| Formula | Space group | System | Method | Result | expt. |
|---|---|---|---|---|---|
| Fe3Cu5 | No. 99 | - | EAM (force field) | volume 11.9 Å³ per atom | - |
| SnSi4 | No. 8 | +1% (010) biaxial strain | PBE | energy relative to the unstrained cell 2.375 meV/atom; mean in-plane stress, positive in tension 1.633 GPa | - |
| Ti2CN | P-3m1 | - | GFN1-xTB (tight binding) | volume 9.6 Å³ per atom | - |
| alpha-CuAlCl4 | - | - | r2SCAN | calculated band gap 3.09 eV | optical gap 4.39 eV (powder, diffuse reflectance) |
| SnSiO4 | No. 3 | -1.6% (100) biaxial strain | rigid-ion Morse (force field) | volume 14.4 Å³ per atom | - |
| AlYO3 | No. 156 | - | PBE | hole mass (harmonic mean over directions) 1.387 m_e | - |
| gamma-In2S3 | - | -1% (0001) biaxial strain | PBE+D3(BJ) | lattice constant a 3.770 Å; lattice constant c 9.026 Å; density 4.871 g/cm³; mean distance to the nearest neighbour 2.572 Å; shortest distance from S to its first shell of neighbours 2.511 Å; longest distance from S to its first shell of neighbours 2.816 Å | unstrained In2S3 (P-3m1): a = 3.8, c = 9.04 Å; unstrained In2S3 (γ, layered, P-3m1): density 4.8 g/cm³ (stabilised with Sb) |
| MoFe2Al | No. 225 | - | revPBE | density of states within about 0.2 eV of the Fermi level 0.917 states/eV per atom; mean Fermi velocity 1.759 10⁵ m/s; spin polarisation near the Fermi level 85.23 %; largest spin moment on one atom 0.499 μB | - |